Simulation summary

Crystal & Space group & System & Method & Remark & Result & measured \\
\hline
ordered Sc₀.₅In₀.₅N & #129 & +1.5% biaxial strain in (001), no Poisson relaxation & r²SCAN & - & energy relative to the unstrained cell 6.875 meV/atom; mean in-plane stress, positive in tension 6.244 GPa & - \\
VIr2Zn & P4/mmm & at 8 GPa & GGA-PBEsol & - & volume 13.1 Å³ per atom & - \\
Si₃Ge₂Sn & #156 & - & r²SCAN & - & lowest optical phonon at the zone centre (negative if imaginary) 40.46 cm⁻¹ & - \\
Mg₂NiGa₃ & #25 & - & HSE12+SOC & - & computed band gap 0.00 eV & - \\
SrCaZnGa & #216 & - & LDA & without LO-TO splitting & highest zone-center phonon frequency 167 cm⁻¹ & - \\
LaYIr₂B₂N₂ & #99 & - & PET-OMat-S (machine-learned potential) & - & formation energy -1.15 eV per atom & - \\
Rb₂LiBi & #63 & -1% biaxial strain parallel to (001) & r²SCAN & - & energy relative to the unstrained cell 0.640 meV/atom; mean in-plane stress, positive in tension -0.250 GPa & - \\
Na₂Ga₂OSe₃ & #5 & +1% [010] uniaxial strain, lateral dimensions fixed & r²SCAN & without LO-TO splitting & highest zone-center phonon frequency 623 cm⁻¹ & - \\
Ga3PSb2 & Pmm2 & - & GGA-PBEsol & without LO-TO splitting & highest zone-center phonon frequency 337 cm⁻¹ & - \\
fluorite-type AuIn₂ & - & - & GGA-PBEsol & - & resistivity at 300 K 7.7 μΩ cm & resistivity 8 μΩ cm (295 K, quoted from Jan et al.) \\
ScZr₂N₃ & #164 & - & vdW-DF3-opt2 & - & density of states within about 0.2 eV of the Fermi level 0.270 states/eV per atom & - \\
YInSc₂Al₂N₆ & #8 & - & r²SCAN & - & static dielectric constant 42.8 & - \\